According to PET-MAD-S 1.6 (machine-learned potential), high-pressure clinoenstatite (magnesium metasilicate) [C2/c] ((100) in-plane biaxial strain of +2%, no out-of-plane cell relaxation) has a strain energy of 7.265 meV atom⁻¹ and an average in-plane stress (tensile positive) of 5.468 GPa.
According to optB88-vdW, CoMn [Pnma] (remark: doubtful: it includes the strain energy of another functional's geometry) has a ΔH_f of 0.0 eV/atom.
According to rev-vdW-DF2, 4H-tin(IV) sulfide has an electron band mass of 0.36 m₀.
At the DFT (LDA) level, Sc2Sr2O5 [P4/mmm] (uniaxial ε_[100] = -3%, ε_⊥ = 0) shows an electron band mass of 0.74 m₀.
According to PBEsol+D3(BJ), elemental silver (-0.75% (111) biaxial strain) (remark: doubtful: the k-mesh, or the interpolation on it, may be too coarse) has a strain energy of 1.628 meV atom⁻¹ and an average in-plane stress (tensile positive) of -2.036 GPa.
At the r²SCAN+rVV10 level, Co4CaSrC4 [I422] shows a ΔH_f of 0.2 eV/atom.
According to MACE-MPA-0+D3(BJ) (machine-learned potential), ZrMgSe2 [P63/mmc] has a single-crystal elastic constant C44 of 68.75 GPa, a Hill-averaged Poisson ratio of 0.279, a v_L (polycrystal) of 5.488 km/s, an aggregate shear-wave velocity V_S of 3.040 km/s and a Debye temperature (elastic) of 372.7 K.
According to DFT-PBEsol, Ag2Sr2PSb [P-6m2] (+1.5% (10-10) biaxial strain) has an atomic volume of 26 Å³/atom.
According to DFT-HSE06, Nb2SSeTe2 [P3m1] (P3m1 ordering, 20% unlike pairs) (remark: doubtful: it includes the strain energy of another functional's geometry) has a ΔE relative to the P3m1 ordered structure (0% unlike pairs) of -0.148 meV atom⁻¹.
According to MACE-MPA-0 (machine-learned potential), SnZnMn6 [Pm] (remark: doubtful) has a lowest zone-centre optic mode frequency (negative when imaginary) of 62.12 cm^-1.
According to HISS, In2TlCsICl3 [Pm] has a computed band gap of 3.3 eV.
At the HSE06@PBE level, a free-standing 2D crystal of PbSnSe2 (remark: doubtful) shows an electron affinity of 3.9 eV.
At the DFT-r2SCAN level, TiSn2O4 [P42/mbc] (+1.5% (001) biaxial strain) shows a lattice strain Δd/d_0 of the (001) planes of -0.552 %.
At the DFT-r2SCAN level, Ba2CdAs2 [Ibam] shows a directionally averaged hole effective mass (harmonic mean) of 0.431 m₀.
According to DFT-PBEsol, D03 triiron aluminide (-3.6% uniaxial deformation along [111]) has an atomic volume of 11 Å³/atom.
According to HSEsol, AlTlRh4Sc2 [P4/mmm] has a density of states within about 0.2 eV of the Fermi energy of 0.121 states/eV per atom, a Voigt–Reuss–Hill shear modulus of 95.25 GPa, an isotropic Young's modulus in the Voigt–Reuss–Hill (VRH) scheme of 243.9 GPa, a single-crystal elastic constant C11 of 310.8 GPa, a single-crystal elastic constant C12 of 105.6 GPa and a single-crystal elastic constant C13 of 136.5 GPa.
When PbO (tetragonal alpha-PbO, P4/nmm) is measured, the band gap is 1.9 eV (optical measurement). According to DFT-HSE06, PbO [Pmn21] has a computed band gap of 2.6 eV.
According to PBEsol+SOC, Ba2CoZnO2S2 [P3m1] (+3.6% biaxial strain in the (0001) plane) has a highest spin magnetic moment among all atomic sites of 2.351 μ_B and a maximum absolute m_orb over all atomic sites of 0.185 μ_B.
At the evGW0@PBEsol level, Hg3SnS4 [P-43m] shows a computed lowest direct bandgap of 1.555 eV.
According to MS0, BaTeP2O8 [C2/m] has a computed band gap of 3.3 eV.
According to MACE-MPA-0 (machine-learned potential), Sc3SiSe2 [C2/m] (C2/m order) has a Voigt–Reuss–Hill shear modulus of 52.28 GPa, an isotropic Young's modulus in the Voigt–Reuss–Hill (VRH) scheme of 125.0 GPa, a highest zone-center phonon frequency of the computed cell of 322.9 cm^-1, an E − E(C2/c ordering) of 5.670 meV atom⁻¹, a Hill-averaged Poisson ratio of 0.196 and a v_L (polycrystal) of 5.667 km/s.
At the DFT-r2SCAN level, Sc2V2AsP3O16 [Cm] (spins ferromagnetic) shows an a of 15.13 angstrom, a cell length b of 5.337 angstrom, a c-axis lattice parameter of 7.951 angstrom, a theoretical density of 3.715 g/cm3, a ⟨d_NN⟩ of 1.640 angstrom and a conventional unit-cell parameter β of 121.0 °.
According to DFT-r2SCAN, Al2Ga2B3N7 [R3m] has a computed band gap of 3.2 eV.
At the DFT-PBEsol level, TaVPd10 [C2/m] shows a ΔH_f of -0.3 eV/atom.